Simulation summary

compound, symmetry, case, method, remark, result, measured
Cs2Sn2Br5Cl, Pmc21, -, r²SCAN+D3(BJ), -, mean electronic dielectric constant ε_∞ 3.719; long-wavelength index of refraction (isotropic average) 1.929, -
intermetallic NbRuNiAl, #99, -, MACE-MPA-0 (machine-learned potential), without LO-TO splitting, highest-frequency Γ mode without LO–TO splitting 284 cm⁻¹, -
TiB, I41/amd, -, MACE-MPA-0 (machine-learned potential), -, atomic volume 10.5 Å³ per atom, TiB (Pnma): volume 10.67 Å³/atom (diffraction)
cobalt platinum fluoride CoPtF₆, #148, under 3 GPa pressure, DFT (PBEsol), -, net magnetization 0.38 Bohr magnetons per atom, -
Zn₃As₂O₈, #2, -, DFT (PBEsol), -, v_t (polycrystal) 2.515 km s⁻¹; Debye temperature from elastic wave velocities 364.2 K, -
AgAcOTe, #129, -, hybrid DFT (HSE06), -, theoretical density 8.376 g/cm3; ⟨d_NN⟩ 2.692 Å; lattice parameter along the a axis 4.351 Å; c-axis length 10.02 Å; average distance from the Te site to its 4 nearest neighbors 2.893 Å, -
NbSiAs, #129, -, DFT (r2SCAN), -, lattice parameter along the a axis 3.503 Å; c-axis length 7.921 Å; theoretical density 6.694 g/cm3; ⟨d_NN⟩ 2.612 Å; minimum first-shell distance around Nb 2.669 Å; longest Nb–neighbour distance in the first coordination sphere 2.846 Å, "a = 3.491, c = 7.899 Å"
Sr2PdPtGe6, Amm2, -, DFT-LDA, -, "near-Fermi-level density of states (DOS, window half-width ≈ 0.4 eV) 0.321 states/eV per atom; ΔE_mix vs. I4mm SrPdGe₃ and I4mm SrPtGe₃ 1.165 meV atom⁻¹", -
lithium hafnium iodide Li₂HfI₆, #148, -, vdW-DF3-opt2, -, formation energy per atom -1.39 eV per atom, -
RbRaF6, Pm-3, -1% uniaxial strain along [001], DFT (PBEsol), without LO-TO splitting, highest-frequency Γ mode without LO–TO splitting 328 cm⁻¹, -
intermetallic Ca₆MgCd₃In₂, #107, -, DFT (PBEsol), -, "near-Fermi-level density of states (DOS, window half-width ≈ 0.4 eV) 0.604 states/eV per atom; highest Gamma-point phonon wavenumber of the calculated cell 208.6 cm⁻¹", -
Cs3RbN6Br2, P4, -, SCAN+rVV10, -, formation energy per atom -0.90 eV per atom, -
Zn₄La₄AsP₃, #44, -, PET-OMat-S (machine-learned potential), -, "G_VRH 50.53 GPa; E_VRH 123.7 GPa; highest Gamma-point phonon wavenumber of the calculated cell 338.2 cm⁻¹; ΔE_mix vs. P63/mmc LaZnAs and P63/mmc LaZnP 4.363 meV atom⁻¹; ν_H 0.224; speed of sound (longitudinal, polycrystalline) 4.744 km s⁻¹", -
In₃Sc₆P₂N, #12, -, DFT (PBEsol), -, atomic volume 19.7 Å³ per atom, -
gamma-TeO₂, -, "+4.5% shear, axes [010] and [001]", DFT (r2SCAN), -, static dielectric constant ε_0 15.5, "unstrained TeO2 (P41212): static permittivity 23.4 (single crystal, 298 K)"
yttrium indium bismuth oxide Y₂InBiO₇, #40, -, GW (G0W0 from HSE06), -, calculated VBM–CBM gap 3.39 eV, -
Cu2CdHfSe2Te2, Fmm2, -, DFT (r2SCAN), doubtful, orientationally averaged effective hole mass (harmonic average) 0.622 m0, -
BaZrAs2O8, C2/m, on the lattice of BaTiAs2O8, TASK, -, calculated VBM–CBM gap 5.42 eV, -
RbClF2, C2/m, on the lattice of CsClF2, DFT (r2SCAN), -, frequency of the lowest Γ-point optical mode (negative values denote imaginary frequencies) 49.43 cm⁻¹; mean electronic dielectric constant ε_∞ 1.919; long-wavelength index of refraction (isotropic average) 1.385, -
ZrMoZn4, F-43m, +0.5% biaxial strain in the (111) plane, DFT (PBEsol), -, atomic volume 14.7 Å³ per atom, -
zinc-blende SnC, #216, -, PET-MAD-S 1.6 (machine-learned potential), -, atomic volume 16.1 Å³ per atom, -
h-MgO, P63/mmc, at 4 GPa, PBEsol+D3, -, atomic volume 10.6 Å³ per atom, "MgO (Fm-3m) at ambient pressure: volume 9.34 Å³/atom (300 K, diffraction)"
HfBaAs₂O₈, #147, -, DFT (PBEsol), -, CBM effective mass 0.50 m0, -
Zn₂CdMgTeSe₃, #8, -, MGGAC, -, orientationally averaged effective hole mass (harmonic average) 0.440 m0, -